DFT results

Experiment gives undoped ZnO (P63mc) a band gap of 3.3 eV (298 K). According to DFT (PBEsol), Rh replacing Zn (RhZn) in wurtzite ZnO (P6₃mc) (1 out of 18) (remark: doubtful) has a calculated largest gap near E_F of 0.298 eV.

At the r2SCAN+D3(BJ)-ATM level, Ti4Ru5Sn (P4/mmm) shows a density of states within about 0.2 eV of the Fermi energy of 0.182 states/eV per atom.

At the HISS level, the TaNi₄Ga(100) surface (C2/m) (6.4-Å-thick slab) shows a density of states within about 0.2 eV of the Fermi energy of 0.364 states/eV per atom.

At the DFT-LDA level, MnCoFe₂Pd₆Ni₆ (I4mm) (remark: doubtful: it includes the strain energy of another functional's geometry) shows a mixing energy relative to MnFePd₃Ni₃ and CoFePd₃Ni₃ in the P4mm structure of 0.548 meV per atom.

At the PBEsol+DMFT level, MnCo8 (I4/mmm) shows a maximum long-time d-shell magnetic moment in the paramagnetic phase of 3.122 μB and a largest instantaneous d-shell moment m_inst of 3.418 μB.

At the r2SCAN meta-GGA level, a 2D sheet of WTe₂ (P6̄m2) (N = 3 layers) shows an electron band mass of 0.30 m₀.

At the optB88-vdW level, a neutral O interstitial defect (Oᵢ) in K₂NaTlI₄ (P2/m) (32-atom cell, chemical potentials of the pure elements) (remark: doubtful: it includes the strain energy of another functional's geometry) shows a formation energy E_f of 0.08 eV.

According to HSE06 hybrid DFT, TlTaF₆ (R3̄m) has a calculated electronic band gap of 6.25 eV.

According to r2SCAN+rVV10, the Sc₃Co₂Pd(110) surface (P4/mmm) (6.7-Å-thick slab) has a spin polarization P close to the Fermi level of -5.42 % and a largest local magnetic moment (spin contribution) of 1.438 μB.

At the DFT (PBEsol) level, the Mg₄Rh₂SnGe(112̄0) surface (P6̄m2) (6.6-Å-thick slab) shows a workfunction of 4.13 eV.

At the DFT (PBEsol) level, Hf₂ZrTiSi₈ (C222) shows a density of states within about 0.4 eV of the Fermi energy of 0.331 states/eV per atom.

At the HSEsol level, the LaCuCoP₂(100) surface (I4̄m2) (7.9-Å-thick slab) (remark: doubtful: it includes the strain energy of another functional's geometry) shows a surface formation energy of 1.28 J/m².

According to BEEF-vdW, a neutral O interstitial in YAuSi (Pnma) (24-atom cell) has a density of states within about 0.4 eV of the Fermi energy of 0.363 states/eV per atom.

According to BLYP, a neutral Cd vacancy (VCd) in Cd₂SnO₄ (C2/m) (28-atom cell, chemical potentials of the pure elements) (remark: doubtful: it includes the strain energy of another functional's geometry) has a formation energy E_f of 4.16 eV.

According to HSE06 hybrid DFT, a neutral Nb antisite on the Rh site (NbRh) in NbRhCoGa (I4̄m2) (32-atom cell, chemical potentials of the pure elements) (remark: doubtful: it includes the strain energy of another functional's geometry) has a formation energy E_f of 2.93 eV.

At the r2SCAN meta-GGA level, the (010) surface of Ga3Al3Sb2PAs3 (Cm) (6.1 Å film) shows an ionization potential (IP) of 5.42 eV.

Experimentally, CrI3 (R-3) has an ordered moment of 3 μB (for Cr, 4 K, neutron powder diffraction). According to r2SCAN+rVV10, CrI₃ (P3̄1m) has a largest local magnetic moment (spin contribution) of 3.161 μB.

According to r2SCAN meta-GGA, the (100) surface of MgAgCu2 (I-4m2) (7.7 Å film) has a workfunction of 4.02 eV.

According to MACE-MPA-0 (machine-learned potential), Mn replacing Cu (MnCu) in Cu₂ZnSnSe₄ (I4̄2m) (1 out of 8) has a substitution energy of -0.14 eV.

According to rVV10, a neutral H interstitial defect (Hᵢ) in CaGe₃S₄ (Pm) (32 atoms/cell) has a maximum host-atom displacement of 0.844 Å.

According to vdW-DF, RhCo₂Al₄ (R3̄m) (remark: doubtful: it includes the strain energy of another functional's geometry) has a formation enthalpy of -0.57 eV atom⁻¹.

According to r2SCAN meta-GGA, W replacing vanadium (W_V) in VPtGa (Cmcm) (1 out of 8) has a lattice parameter a of 4.351 Å, a cell parameter along the b axis of 7.587 Å, a unit-cell edge length c of 5.386 Å, an average distance from the impurity site to the 14 nearest atoms of 2.834 Å and a lattice volume change on a per-atom basis of 0.275 %.

At the r2SCAN+SOC level, the WC-type HfS(112̄0) surface (6.7-Å-thick slab) (remark: doubtful: it includes the strain energy of another functional's geometry) shows a surface formation energy of 1.95 J/m².

According to DFT (PBEsol), a neutral Hf-on-Ir antisite in ScHfIrPd (F-43m) (32-atom cell) has a density of states within about 0.4 eV of the Fermi energy of 0.761 states/eV per atom.

According to MS-PBEl, TiOs₂Si (Fm3̄m) has a cell volume per atom of 13.5 Å^3/atom.

At the r2SCAN meta-GGA level, a (100) slab of Ta₄Rh₅ (approx. thickness: 8 Å, orientation: {110} (parent cubic basis), substitution: Co for outermost Rh) (remark: doubtful) shows a largest local magnetic moment (spin contribution) of 1.955 μB.

According to SevenNet-0 (machine-learned potential), the BaTeI(010) surface (Immm) (16.2-Å-thick slab) has a surface formation energy of 0.08 J/m².

According to DFT (PBEsol), ThZrTiO₆ (Cm) has a bulk elastic modulus of 149 GPa.

According to HSE06 hybrid DFT, the (100) surface of ZnTa2O6 (Imm2) (8.4 Å film) has an ionization potential (IP) of 7.86 eV.

At the DFT (PBEsol) level, Ni3Sn-type UPt₃ shows a net spin moment of 0.32 μB per atom.

According to DFT-LDA, AlGa₂N₃ (Cmc2₁) (remark: doubtful: it includes the strain energy of another functional's geometry) has a formation enthalpy of -1.04 eV atom⁻¹.

At the GW (G₀W₀@r2SCAN) level, Na2Li2V4SeS7 (Cm) shows a calculated electronic band gap of 0.80 eV.